PBEsol run on K2Y2S3O [Pm] finished: static dielectric constant κ = 12.4
PET-OMat-S (machine-learned potential) run on GaAlIn4N6 [Cm] finished: atomic volume = 14.3 Å³ per atom
r2SCAN run on ordered Ga0.2Al0.8As [Cm], Pb substituting for Al (site 4 of 4), 1 in 20 finished: theoretical largest E_g near the Fermi energy = 1.077 eV, theoretical electronic gap between occupied and empty levels = 0.164 eV
PBEsol+D3 run on 2H-SiC(10-10) slab [P63mc], 13.3 Å film, hydrogen-capped finished: theoretical lowest direct band-gap energy E_dir = 2.810 eV [experiment: bulk SiC (cubic, F-43m): smallest direct gap 6.0 eV (300 K)]
PBEsol run on CrVAs2 [Pmc21] finished: D(E) averaged from about 0.4 eV below to about 0.4 eV above E_F = 0.817 states/eV per atom
MACE-MPA-0+D3(BJ) (machine-learned potential) run on CdLi2GeO4 [C2221] finished: arithmetic mean of the Voigt and Reuss shear moduli = 30.04 GPa, modulus of elasticity (Hill average) = 79.98 GPa
PBEsol run on Ta [Im-3m], neutral Ta vacancy, 32-atom cell, from the pure elements finished: formation enthalpy = 3.05 eV [experiment: Ta (Im-3m): vacancy formation energy 2.8 eV (monovacancy formation enthalpy, positron annihilation)]
MACE-MPA-0 (machine-learned potential) run on Li4GeO4 [Cmcm] finished: atomic volume = 10.1 Å³ per atom [experiment: volume 9.60 Å³/atom (diffraction)]